Ge4SSe3 (space group P21/m) by DD-r2SCANH -> calculated widest DOS gap near the Fermi level EF 1.455 eV, calculated E_LUMO − E_HOMO 1.455 eV [measured: GeS0.25Se0.75 (alloy, Pnma): band gap = 1.27 eV (nanostructure, diffuse reflectance)]
Al6Ge5 (space group R-3c), As substituting for Ge (6-fold site), 1 in 30 by r2SCAN+SOC -> calculated widest DOS gap near the Fermi level EF 0.573 eV, calculated E_LUMO − E_HOMO 0.000 eV
BeY₃CrS₇ (space group P6₃, No. 173), neutral Sᵢ center, 24-site supercell by HSE06 hybrid DFT (remark: not the ground state) -> calculated widest DOS gap near the Fermi level EF 1.487 eV, calculated E_LUMO − E_HOMO 1.487 eV, total magnetization of the cell 6 μ_B, largest single-site spin moment (m_max) 3.008 μ_B
Sr₂As (space group I4/mmm, No. 139), P_As center, 1-in-10 replacement by PBEsol0 (remark: doubtful) -> calculated widest DOS gap near the Fermi level EF 0.565 eV, calculated E_LUMO − E_HOMO 0.565 eV